Simulation summary

With PBEsol, we obtain for cubic CsCdCl3 [Pm-3m] (+3% biaxial strain in the (001) plane, other dimensions held) a min. optical phonon freq. at Γ (imag. as negative) of 43.06 cm^-1, a mean electronic dielectric constant ε$_{∞}$ of 3.526, a long-wavelength refractive index n$_{∞}$ averaged over polarisation directions of 1.878 and a birefringence Δn (n$_{e}$ − n$_{o}$) of 0.002. Experiment gives unstrained CsCdCl3 (P63/mmc) a refractive index of 1.737 (at 589 nm, in the basal plane, grain immersion in white light).
Calculations on In3GaSe3S [P3m1] (-3% biaxial strain in the (0001) plane) with PBE+D3(BJ) yield a min. optical phonon freq. at Γ (imag. as negative) of 18.06 cm^-1.
Calculations on CoSb$_{6}$Te$_{2}$ [P$\bar{6}$2m, hexagonal] with r²SCAN yield a min. optical phonon freq. at Γ (imag. as negative) of -80.65 cm^-1.
Calculations on ReO3-type tungsten(VI) oxide with SevenNet-0 (machine-learned potential) yield a min. optical phonon freq. at Γ (imag. as negative) of -71.16 cm^-1.
With MACE-MPA-0 (machine-learned potential), we obtain for ordered HTa$_{0.5}$Nb$_{0.5}$O$_{3}$ [C2/c, monoclinic] a min. optical phonon freq. at Γ (imag. as negative) of 33.37 cm^-1.
With PET-MAD-S 1.6 (machine-learned potential), we obtain for CaNbO$_{3}$ [Pm$\bar{3}$m, cubic] (under 20 GPa) a min. optical phonon freq. at Γ (imag. as negative) of -61.44 cm^-1.
Calculations on ordered Si$_{0.5}$Ge$_{0.5}$ [P3m1, trigonal] with GFN1-xTB (tight binding) yield a min. optical phonon freq. at Γ (imag. as negative) of 56.98 cm^-1.
Calculations on monoclinic silver(I) carbonate (+3% (100) biaxial strain) with PET-OMAD-S+D3(BJ) (machine-learned potential) yield a min. optical phonon freq. at Γ (imag. as negative) of 20.37 cm^-1.